Compound  Space group  System  lab value  Method  Remark  Result
In2Ga3P5  Cm  -  -  GFN1-xTB (tight binding)  -  volume per atom 23.6 A^3/atom
Sr₂TaO₄  I4/mmm  -  -  LDA  -  electronic density of states near the Fermi level (within about 0.2 eV) 0.321 states/eV per atom
Hg₅ZnS₄TeSe  Pm  -  -  TASK  -  calculated bandgap 0.20 eV
NbPt₂S₄Te₂  C2/m  lattice parameters set to VPt₂S₄Te₂ values  -  HSE06+D3(BJ)  -  calculated bandgap 0.00 eV
Nb₇Sn  I4/mmm  (110) biaxial strain, ε = +1.2%  -  r2SCAN  -  volume per atom 18.7 A^3/atom
ScSeF  C2/m  -  -  SevenNet-0+D3(BJ) (machine-learned potential)  -  incompressibility 66 GPa
Nb₆FePd  Pm3̄  -  -  PET-OMat-S (machine-learned potential)  -  isotropic shear modulus μ (Hill approximation) 65.03 GPa; aggregate Young's modulus Y (VRH) 174.9 GPa; elastic modulus C11 329.6 GPa; elastic modulus C12 116.2 GPa; elastic modulus C44 46.16 GPa; ν_VRH 0.344
KBaP  F-43m  +1.2% biaxial strain in the (110) plane  -  AK13  -  calculated direct gap Eg,dir 3.278 eV
C₃H₆N₁₀O₃  P1  8 GPa  C3H6N10O3 (P1) at ambient pressure: volume 9.53 Å³/atom (296 K, diffraction)  HSE06+D3(BJ)  -  volume per atom 7.6 A^3/atom
RuCo4NiPt2  R-3m  -  -  PBEsol  -  electronic density of states near the Fermi level (within about 0.2 eV) 1.798 states/eV per atom; spin polarisation near the Fermi level -49.01 %; largest local spin magnetic moment μ_spin 1.785 μ_B
antimony pentachloride (SbCl₅)  P6₃/mmc  1 GPa  -  HSE06+D3  -  electron effective mass 0.42 m_0
Co₂ZnSn₄  R3̄m  -  -  LAK  doubtful: it includes the strain energy of another functional's geometry  E_f 0.24 eV per atom